First-principles data

## rhombohedral C<sub>2</sub>Mo<sub>3</sub>P [R32], -1% biaxial strain in the (0001) plane
PET-OMat-S (machine-learned potential) results
cell volume per atom: 11.7 Å³/atom

## monoclinic C<sub>2</sub>N<sub>4</sub>Ti<sub>3</sub>V<sub>3</sub> [C2/m], +2.4% biaxial strain in the (001) plane
PET-OMat-S (machine-learned potential) results
cell volume per atom: 9.7 Å³/atom

## CoFe [Cm], +1.6% uniaxial strain along [100]
MEAM (force field) results
cell volume per atom: 11.5 Å³/atom
measured: unstrained CoFe (Pm-3m): volume 11.66 Å³/atom (diffraction)

## ReVS₄ [P6̄m2]
PBE+D3(BJ) results
cell volume per atom: 16.2 Å³/atom